* gallium telluride (GaTe), 2D sheet: PBE mean distance to the nearest neighbour 2.589 Å, height between the outermost atoms 5.025 Å, lattice constant a 4.128 Å, mean distance from the Te site to its 3 nearest neighbours 2.703 Å
* La2SSe2 (P-6m2, hexagonal): MACE-MPA-0 (machine-learned potential) shear modulus (Hill average) 13.25 GPa, Young's modulus (Hill average) 36.48 GPa, elastic constant C11 80.81 GPa, elastic constant C12 64.93 GPa, elastic constant C13 9.50 GPa, elastic constant C33 114.7 GPa
* Sr2NbTiO6 (P4/mmm): RPBE+U calculated band gap 0.00 eV
* AlGa5N6 (Cm, monoclinic), uniaxially strained by -1.2% along [010]: LDA calculated band gap 2.15 eV
* BaOPbS (R3m, rhombohedral): PBE (remark: doubtful) lattice constant c 20.47 Å
* zinc metasilicate (ZnSiO3) (R32, rhombohedral), uniaxially strained by +3% along [11-20]: PBEsol volume 9.0 Å³ per atom [experimental value: unstrained ZnSiO3 (C2/c): volume 11.05 Å³/atom (diffraction)]
* SiO2 (C2): PBEsol calculated band gap 5.66 eV [experimental value: SiO2 (amorphous): band gap 8.9 eV (approximate)]
* FeSb2 (Pnnm): r2SCAN (remark: without LO-TO splitting) top optical phonon 288 cm⁻¹ [experimental value: highest zone-centre phonon 269.1 cm⁻¹ (orthorhombic Pnnm, single crystal, 295 K, infrared reflectance)]
* MoSe2, sheet: PBEsol ionization potential 5.36 eV
* Al4Cu2NiPt (Pmmm, orthorhombic), under biaxial strain of -2% in the (001) plane: PBE longest distance from Al to its first shell of neighbours 3.255 Å, strain normal to the (001) plane 2.979 %
* Ba2FeO6Tl2 (I4/mmm, tetragonal): r2SCAN net moment 0.36 μB per atom
* N8Sc7Y (P2/m, monoclinic), under biaxial strain of -4.5% in the (001) plane: PET-OMat-S (machine-learned potential) volume 11.1 Å³ per atom
* tetragonal zirconium dioxide, under biaxial strain of -3.6% in the (110) plane, other dimensions fixed: revPBE calculated smallest direct gap 3.991 eV [experimental value: ZrO2 (tetragonal, P42/nmc): smallest direct gap 5.87 eV (film, nanostructure, 5 nm layers in Al2O3 nanolaminate, Al2O3 absorption subtracted, optical transmission and reflection)]
* ordered In0.5Al0.5N (P3m1, trigonal), at the lattice parameters of GaAlN2: PBEsol (remark: without LO-TO splitting) top optical phonon 890 cm⁻¹
* CrN5NbW3 (P3m1, trigonal), under biaxial strain of -1.5% in the (0001) plane: PBE strain normal to the (0001) plane 0.844 %
* Sc2AlInN4 (Pmm2), -2.4% biaxial strain in the (001) plane, other dimensions held: PBEsol (remark: doubtful) energy relative to the unstrained cell 22.16 meV/atom
* ordered Zr0.5Ti0.5O2 (P2/c, monoclinic), under biaxial strain of +1% in the (010) plane: PBEsol energy relative to the unstrained cell 1.293 meV/atom, mean in-plane stress, positive in tension 1.829 GPa
* rhombohedral GeSe (R3m), +2% biaxial strain in the (0001) plane: GW (G₀W₀@PBE) (remark: doubtful: the gap is so narrow that the bands may be crossed or inverted) calculated band gap 0.12 eV [experimental value: unstrained GeSe (orthorhombic): band gap 1.2 eV (approximate value)]
* In2N3Y (P-3m1, trigonal): LDA (VWN)+SOC mean electron mass 0.12 electron masses
* MnTiAsBi (P3m1): LDA density of states within about 0.2 eV of the Fermi level 0.732 states/eV per atom, mean Fermi velocity 3.352 10⁵ m/s, spin polarisation near the Fermi level 0.84 %, largest spin moment on one atom 3.721 μB
* ordered W0.25Mo0.75Se2 (P-6m2, hexagonal), uniaxially strained by +0.5% along [1-100]: PET-MAD-S 1.6+D3(BJ) (machine-learned potential) energy relative to the unstrained cell 0.268 meV/atom, uniaxial stress, positive in tension 0.817 GPa
* Co2NiPtSi4 (Pm, monoclinic), under biaxial strain of -1.5% in the (001) plane: PET-OMat-S (machine-learned potential) energy relative to the unstrained cell 5.351 meV/atom, mean in-plane stress, positive in tension -4.635 GPa
* ordered NaCl0.5Br0.5 (R-3m, rhombohedral), at the lattice parameters of Ag2ClBr: LDA calculated smallest direct gap 4.500 eV
* Cd2S3Zn (I-4m2, tetragonal): HSE06@PBE calculated smallest direct gap 2.196 eV